Calculated properties

Calculations on the (11-20) surface plane of TaSnSe2 (P6_3/mmc, no. 194) (8.5 Å thick film) with r2SCAN yield a work function of 4.32 eV.

With revTPSS, we obtain for a free-standing 2D crystal of In3Ga3S2Te4 (Cm, no. 8) (number of layers: 3) an electron affinity of 4.08 eV.

Calculations on the (110) surface plane of L21 MnCo2Al (9.9 Å thick film) with LDA yield a work function of 5.02 eV.

With r2SCAN+rVV10, we obtain for a neutral Ni-site vacancy in VNi2Ga (P6_3/mmc, no. 194) (cell size N_atoms = 32) (remark: doubtful) a density of states within about 0.4 eV of the Fermi level of 0.684 states/eV per atom, a spin polarisation near the Fermi level of 7.33 %, a net spin moment of the cell of 0.969 μB and a largest spin moment on one atom of 1.715 μB.

Calculations on TiVC (I-42d, no. 122) with WC (remark: doubtful: it includes the strain energy of another functional's geometry) yield an energy of formation of -0.64 eV per atom.

Calculations on a Pt dopant on a Rh site (4-fold site) in La2Rh3CuAl4 (P-4m2, no. 115) (1-in-12 replacement) with HSE12s yield a density of states within about 0.4 eV of the Fermi level of 0.606 states/eV per atom.

With PBEsol+D3(BJ), we obtain for the (010) surface plane of GaAl2As3 (Pmn2_1, no. 31) (12.1 Å thick film) an electron affinity of 4.23 eV.

Experimentally, Sr2Ta2O7 (Cmcm) has a band gap of 4.6 eV. With HSE06, we obtain for Sr2Ta2O7 (C2/m) a computed smallest direct gap of 6.365 eV.

Calculations on Mg2AgInS4 (Cm, no. 8) with r2SCAN yield a volume of 23.5 Å³ per atom.

With vdW-DF2, we obtain for the (11-20) surface of Ir7Rh2 (P-31m) (9.4 Å film) a density of states within about 0.2 eV of the Fermi level of 1.211 states/eV per atom.

Experiment gives Ba2BiTaO6 (R-3) a band gap of 3.2 eV (film, 40 nm, optical absorption). With B3LYP, we obtain for a P dopant on an O site (4-fold site) in monoclinic Ba2BiTaO6 (1-in-18 replacement) a computed widest gap near the Fermi level of 2.106 eV, a computed gap between filled and empty levels of 1.795 eV, a net spin moment of the cell of 1 μB and a largest spin moment on one atom of 0.571 μB.

With HSE06, we obtain for Au2CuAgS8 (P2, no. 3) a density of 5.606 g/cm³, a mean distance to the nearest neighbour of 2.166 Å, a lattice constant a of 7.818 Å, a lattice constant b of 4.356 Å, a lattice constant c of 7.868 Å and a β of the conventional cell of 114.7 °.

Calculations on Fe9PtPdNi (Amm2, no. 38) with r2SCAN yield a density of states within about 0.4 eV of the Fermi level of 0.841 states/eV per atom, a spin polarisation near the Fermi level of -69.35 % and a largest spin moment on one atom of 2.930 μB.

With MACE-MPA-0 (machine-learned potential), we obtain for Fe2CrCSn (P4/mmm, no. 123) a shear modulus (Hill average) of 86.26 GPa, a Young's modulus (Hill average) of 218.6 GPa, an elastic constant C11 of 320.8 GPa, an elastic constant C12 of 115.2 GPa, an elastic constant C13 of 71.85 GPa and an elastic constant C33 of 264.9 GPa.

With r2SCAN+D3(BJ), we obtain for BaGeAsP (I2_12_12_1, no. 24) a computed band gap of 0.57 eV.

Calculations on the (110) surface of Y3Cu4Si2 (C2/m) (7.6 Å film) with r2SCAN+SOC yield a surface energy of 1.71 J/m².

In the lab, undoped Ga2S3 (monoclinic, Cc) shows a band gap of 3.05 eV (single crystal, 300 K, thermoreflectance). With LDA, we obtain for a Bi dopant on a S site (site 3 of 3) in hexagonal gallium(III) sulfide (P6_1, no. 169) (1-in-18 replacement) (remark: doubtful) a computed widest gap near the Fermi level of 0.713 eV.

Calculations on W substituting for Sc in ScCo (Pm-3m) (1 in 16) with r2SCAN+rVV10 (remark: doubtful: the moment doesn't fit the electron count, so bands are partly filled on this k-mesh) yield a net spin moment of the cell of 4.782 μB and a largest spin moment on one atom of 1.073 μB.

With r2SCAN, we obtain for AlInGaTe3 (C2/m, no. 12) a density of 6.041 g/cm³, a mean distance to the nearest neighbour of 2.904 Å, a lattice constant a of 14.24 Å, a lattice constant b of 4.165 Å, a lattice constant c of 12.25 Å and a β of the conventional cell of 115.9 °.

With optB88-vdW, we obtain for a neutral Si antisite on the Zr site in Zr2Al2Si2C5 (R-3m, no. 166) (cell size N_atoms = 33) a density of states within about 0.4 eV of the Fermi level of 0.155 states/eV per atom.

With HISS, we obtain for a Zn dopant on a Mn site (next to 6 Al and 6 Mn) in γ2-Mn5Al8 (R3m, no. 160) (1-in-10 replacement) a density of states within about 0.4 eV of the Fermi level of 0.338 states/eV per atom, a spin polarisation near the Fermi level of -22.14 %, a net spin moment of the cell of 31.11 μB and a largest spin moment on one atom of 3.901 μB.

With r2SCAN, we obtain for Sb substituting for Ca in a sheet of CaFAt (1 in 8) (remark: doubtful) an electron affinity of 4.09 eV.

Experimentally, undoped Na3InP2 (P21/c) has a band gap of 1.37 eV (powder, UV-Vis reflectance). With HSE06, we obtain for a Sn dopant on an In site (site 1 of 2) in Na3InP2 (P2_1/c, no. 14) (1-in-8 replacement) a computed widest gap near the Fermi level of 1.139 eV and a computed gap between filled and empty levels of 0.000 eV.

With r2SCAN, we obtain for a Cd dopant on an In site in Mg2Y3In (P-3m1, no. 164) (16.7% Cd-doped) a density of states within about 0.4 eV of the Fermi level of 0.794 states/eV per atom.

Calculations on the (11-20) surface plane of RbScGeBr6 (P312, no. 149) (14.0 Å thick film) with PBEsol yield an ionization potential of 6.46 eV.

Calculations on a neutral Xe interstitial in Ti3Ag3S8 (R-3m) (28-atom cell, from the pure elements) with r2SCAN+SOC (remark: doubtful: it includes the strain energy of another functional's geometry) yield a defect formation energy of 3.06 eV.

Calculations on the (010) surface plane of Nb3WMo2 (Cm, no. 8) (9.6 Å thick film) with PBEsol yield a work function of 4.02 eV.

Calculations on Sb6STe8 (Cm, no. 8) with r2SCAN+D3(BJ) yield a hole mass (harmonic mean over directions) of 0.173 m_e.

With r2SCAN+SOC, we obtain for a Ge dopant on an Al site in NiCu2Al (P4/mmm, no. 123) (1-in-8 replacement) a density of states within about 0.4 eV of the Fermi level of 0.418 states/eV per atom.

With HSEsol+SOC, we obtain for the (110) surface plane of Ba2LaAu (P4mm, no. 99) (5.5 Å thick film) a computed band gap of 0.00 eV.

With HSE06, we obtain for a Cl dopant on an O site in Y2AuP2O (C2/m, no. 12) (1-in-6 replacement) a substitution energy of 3.52 eV.

With HSE06, we obtain for a Ga dopant on a Mn site in manganese ditelluride (MnTe2) (P-3m1, no. 164) (1-in-9 replacement) (remark: doubtful: it includes the strain energy of another functional's geometry) a substitution energy of 1.01 eV.